Calculated properties

1. wurtzite zinc monosulfide, neutral vacant S site, 36 atoms per supercell: r2SCAN average outward displacement of the defect's nearest neighbors -0.256 Å, maximum atomic displacement in the host lattice 0.547 Å
2. In4GaAs5 [R3m], Se substituting for As (site 3 of 5), 1 in 20: revTPSS calculated gap between the highest occupied and lowest unoccupied levels 0.000 eV
3. orthorhombic RuCuBC [Amm2, No. 38], (010)-oriented surface, 3.5 Å thick: r2SCAN (remark: doubtful: it includes the strain energy of another functional's geometry) surface energy 1.80 J/m2
4. trigonal MgAl2 [P-3m1, No. 164], (0001)-oriented surface, 21.5 Å thick: PBEsol calculated energy band gap 0.00 eV
5. tetragonal CaLi2 [I4/mmm, No. 139]: PBE (remark: doubtful: it includes the strain energy of another functional's geometry) formation energy per atom 0.01 eV/atom; vs lab value: CaLi2 (P63/mmc): formation enthalpy -8.099 kJ/mol (solution calorimetry in liquid Al)
6. KRbSn2O3 [R-3m], neutral Sn vacancy, 28-atom cell: LDA calculated largest gap near E_F 1.958 eV, calculated gap between the highest occupied and lowest unoccupied levels 0.000 eV
7. InGaSTe [Pmn21], (100) surface, 8.2 Å film: PBE ionization energy 5.38 eV
8. Ge2STe [R3m], (11-20) surface, 4.0 Å film: PBEsol ionization energy 4.93 eV